crystal & space group & case & observed & functional & remark & calculated band gap E$_{g}$ [eV] \\
\hline
Co$_{3}$RhTi$_{4}$ & P4/mmm & on the lattice of Sc4RhCo3 & - & PBEsol+DMFT & - & 0.00 \\
Cr$_{2}$Se$_{3}$ (chromium sesquiselenide) & P$\bar{3}$1c & - & - & HSE06 & - & 0.00 \\
Co$_{6}$GeMn$_{5}$ & Immm & +1% uniaxial strain along [001] & - & PBEsol & - & 0.00 \\
Nb3Au & Pm-3n & -3.6% biaxial strain in the (001) plane & unstrained Nb3Au (A15, Pm-3n): band gap = 0 eV (a metal, no gap) & HSE06 & - & 0.00 \\
Zn2GeO4 & I-42d & - & Zn2GeO4 (R-3): band gap = 4.68 eV & HSE06 & - & 3.85 \\
Se$_{3}$Ta$_{2}$ & P2$_{1}$/m & +1.5% biaxial strain in the (100) plane & - & AM05 & - & 0.00 \\
BiGaNi$_{2}$O$_{6}$ & R3 & - & - & HSEsol & - & 1.11 \\
Cs & Im-3m & - & band gap = 0 eV (bcc, a metal, no gap) & LDA & - & 0.00 \\
manganese aluminium boride MAB phase & Cmmm & +2.4% biaxial strain in the (100) plane & unstrained Mn2AlB2 (Cmmm): band gap = 0 eV (metallic, no gap) & HSE06 & - & 0.00 \\
CoPd$_{2}$ & Immm & spins up-up-down-down & - & LDA & - & 0.00 \\
Ni$_{5}$Pd & C2/m & - & - & PBEsol+DMFT & - & 0.00 \\
TaW$_{5}$ & P4/mmm & +2% biaxial strain in the (001) plane & - & PBEsol & - & 0.00 \\
Cl$_{4}$Sb$_{4}$Se$_{3}$Te & P3m1 & -2.4% biaxial strain in the (0001) plane & - & DD-RSH-CAM & - & 1.89 \\
Cs3KRb2Se6 & Imm2 & cell parameters taken from Cs3KRb2S6 & - & B1WC & - & 2.37 \\
LaO$_{6}$Sc$_{2}$Y & P4/mmm & - & - & HSE06 & - & 3.96 \\
C$_{4}$Ge$_{2}$SiSn & I$\bar{4}$2m & - & - & HSE06 & - & 2.25 \\
HfTaSe4 & P-3m1 & +1.5% biaxial strain in the (0001) plane, other dimensions held & - & HSE06+D3(BJ) & - & 0.00 \\
C$_{10}$H$_{12}$As$_{2}$ & P$\bar{1}$ & - & - & LDA & - & 2.74 \\
CHN$_{5}$O$_{3}$ & Cc & -2.4% uniaxial strain along [001] & - & DD-r2SCANH & - & 7.06 \\
Br$_{2}$ClCs$_{2}$Hg$_{2}$I$_{3}$ & Pm & +1.6% uniaxial strain along [001] & - & RS-DDH & doubtful: the cell may not be fully relaxed & 4.06 \\
B$_{2}$Ga$_{2}$P$_{3}$Sb & R3m & - & - & TASK & - & 0.91 \\
GeTiY & P4/nmm & - & - & HSE06 & - & 0.00 \\
Ge$_{4}$LiTiZr$_{4}$ & P4/m & - & - & HISS+SOC & - & 0.00 \\
AsIrNd & I4$_{1}$md & - & - & MS-B86bl & - & 0.00 \\